With r2SCAN+rVV10, we obtain for monoclinic YBiO4 (#15) an average volume per atom of 13.1 Å³/atom.

With r2SCAN, we obtain for tetragonal AgCdSb2O7 (#115) an average volume per atom of 12.4 Å³/atom.

Calculations on double perovskite Ba2NiMoO6 (Fm-3m) with r2SCAN+U yield an average volume per atom of 13.1 Å³/atom. In the lab, it shows a volume of 13.03 Å³/atom (diffraction).

Calculations on zinc-blende BeS (F-43m) with r2SCAN yield an average volume per atom of 14.4 Å³/atom.

Calculations on portlandite (calcium dihydroxide) with r2SCAN+rVV10 yield an average volume per atom of 10.5 Å³/atom. When it is measured, the volume is 10.96 Å³/atom (diffraction).

With r2SCAN+rVV10, we obtain for orthorhombic Ba2SrBr6 (#71) an average volume per atom of 36.0 Å³/atom.

Calculations on alpha-gallium sesquioxide (#167) with r2SCAN yield an average volume per atom of 9.6 Å³/atom. Experiment gives Ga2O3 (C2/m) a volume of 10.44 Å³/atom (273 K, diffraction).

With HSE06+D3, we obtain for TiO2 (Pmmn) an average volume per atom of 10.7 Å³/atom. Measurements on TiO2 (P42/mnm) find a volume of 10.39 Å³/atom (300 K, diffraction).

With r2SCAN, we obtain for rhombohedral Pb2BiTe4 (#166) an average volume per atom of 35.6 Å³/atom.

Calculations on tetragonal Sr2MnIrSi2 (#115) with r2SCAN yield an average volume per atom of 24.5 Å³/atom.

With r2SCAN, we obtain for rhombohedral K3ThSbO6 (#167) an average volume per atom of 17.6 Å³/atom.

With r2SCAN, we obtain for tetragonal SrLa2S2F4 (#139) an average volume per atom of 18.1 Å³/atom.